Sr4Mn3O10 (Cmce): calculated and measured properties

Volume: calculated: r²SCAN+U 12.59 Å³/atom | lab: 12.58 Å³/atom (293 K, diffraction)